Sr₂PtPd [Fm3̄m] was studied in TPSS, where its calculated energy gap equals 0.00 eV. Sr₂Zn₃Al [P6̄m2] was studied in HSE06, where its calculated energy gap equals 0.00 eV. Within LC-ωPBE, KNaCaSn [F4̄3m] is found to have a calculated energy gap of 4.88 eV. Within HSE06, potassium lanthanum fluoride [P4/mmm] is found to have a calculated energy gap of 9.03 eV. Within PBEsol, ordered Rb₀.₅Na₀.₅ZnP [P3̄m1] is found to have a calculated energy gap of 0.90 eV. MgZn2In2Se6 [P1] (-2% biaxial strain in the (100) plane) was studied in PBEsol+D3(BJ), where its calculated energy gap equals 0.87 eV. Within HSE06, LiNbSeO₆ [R3] (at the lattice parameters of LiNbTeO₆) is found to have a calculated energy gap of 2.61 eV. Within r2SCAN, epsilon-Cu3Sn [Pmmn] (-3.6% biaxial strain in the (010) plane) is found to have a calculated energy gap of 0.00 eV. Experimentally, unstrained Cu3Sn (Cmcm) has a band gap of 0 eV (metallic, no gap).